First-principles data

1. In₂Sc₃N₅ (C2/m), (100)-oriented surface, 18.6 Å film: GGA-PBEsol electron affinity 3.56 eV
2. calcium hydride chloride (P6₃/mmc), (112̄0)-oriented surface, 7.7 Å film: PW91 electron affinity 1.38 eV
3. aluminum niobate (Cmmm), (010)-oriented surface, 9.7 Å film: GGA-PBEsol electron affinity 5.60 eV
4. chalcopyrite CuGaS2 (I-42d), (110) surface, 7.5 Å film: HSEsol electron affinity 3.58 eV
5. rutile magnesium fluoride (P4₂/mnm), (001)-oriented surface, 13.7 Å film: GGA-PBEsol electron affinity 1.72 eV
6. thallium indium disulfide-II (R3̄m), (112̄0)-oriented surface, 7.7 Å film: r²SCAN electron affinity 4.40 eV
7. PtTiSe₂STe, 2D form: GGA-PBE (remark: doubtful) electron affinity 4.63 eV
8. SnSi2 (I41/amd), (101) surface, 12.0 Å film, hydrogen-capped: AM05 electron affinity 3.62 eV
9. Ge₄I₅Br₃, 2D form: GGA-PBE (remark: doubtful) electron affinity 3.80 eV
10. AlIn2GaSe4, sheet: AM05 (remark: doubtful) electron affinity 4.26 eV
11. Al₂GaInN₄ (I4̄), (100)-oriented surface, 4.5 Å film: PBE0@PBE electron affinity 2.97 eV
12. BiSbTe₃ (R3m), 2D form, 3 layers: optB86b-vdW (remark: doubtful) electron affinity 4.59 eV
13. Sr₂SbPSe₆, 2D form: GGA-PBE (remark: doubtful) electron affinity 4.52 eV
14. Mo₂S₂SeTe (Cm), 2D form, 2 layers: HSE06@PBE (remark: doubtful) electron affinity 3.09 eV
15. wurtzite copper(I) chloride (P6₃mc), (101̄0)-oriented surface, 6.6 Å film: GGA-PBE (remark: doubtful: the cells may differ in a second way, such as a distortion that only some of them made, so their differences needn't come from the stated change) electron affinity 4.02 eV
16. BiSb₃Se₂Te₄ (Pm), 2D form, 1 layer: PBE+rVV10L electron affinity 4.35 eV
17. B3 aluminum antimonide, (110)-oriented surface, 19.5 Å film: LDA electron affinity 4.44 eV [lab value: electron affinity 3.6 eV ((110) face, photoelectric threshold minus the band gap)]
18. ScAlN2 (Cm), (010) surface, 5.1 Å film: GGA-PBE electron affinity 2.41 eV
19. CuAgCl₂ (P3m1), (112̄0)-oriented surface, 7.9 Å film: r²SCAN electron affinity 3.94 eV
20. wurtzite cadmium sulfide, (101̄0)-oriented surface, 10.9 Å film: PBE+D3 electron affinity 4.49 eV [lab value: CdS (P63mc): electron affinity 4.5 eV (n-type)]
21. CuPt-ordered Ga₂PAs, (112̄0)-oriented surface, 5.9 Å film: GGA-PBEsol electron affinity 4.98 eV
22. SrGeTeS₆ (P312), (112̄0)-oriented surface, 12.7 Å film: r²SCAN (remark: doubtful: the cells may differ in a second way, such as a distortion that only some of them made, so their differences needn't come from the stated change) electron affinity 4.68 eV
23. InCsSe₃ (P2₁/c), (010)-oriented surface, 11.8 Å film: LDA electron affinity 3.39 eV
24. SnPbS2 (P4/mmm), (110) surface, 8.8 Å film: vdW-DF-cx electron affinity 3.67 eV